SevenNet-0 (machine-learned potential) run on Li16Nb2N8O (R-3) finished: volume = 9.9 Å³/atom
PBE run on Sb4N5 (I4/m) finished: volume = 15.4 Å³/atom
PW91 run on Au1 S1 (No. 225) finished: volume = 18.5 Å³/atom
MACE-MPA-0 (machine-learned potential) run on InBP2 (P3m1), +2% uniaxial strain along [0001] finished: volume = 18.2 Å³/atom
PBEsol run on Al6 Au1 Cu1 Hf4 (No. 12), +1% biaxial strain in the (001) plane finished: volume = 16.9 Å³/atom
PBE run on cubic Laves phase LuAl2 (No. 227) finished: volume = 19.4 Å³/atom
PET-OMAD-S (machine-learned potential) run on Se1 Sn6 Te5 (No. 10) finished: volume = 30.2 Å³/atom
PBE run on half-Heusler IrMnSb, +1.5% biaxial strain in the (111) plane finished: volume = 19.8 Å³/atom
rev-vdW-DF2 run on CoI2 (R-3m), at 3 GPa finished: volume = 24.6 Å³/atom
PBE run on O8 Si3 Sn1 (No. 25), +1% uniaxial strain along [001] finished: volume = 9.2 Å³/atom
r2SCAN run on purple plague (AuAl2) (Fm-3m) finished: volume = 18.0 Å³/atom; vs experimental value: volume 18.00 Å³/atom (diffraction)
PBE+D3(BJ) run on InVP2Cl2 (Amm2) finished: volume = 23.6 Å³/atom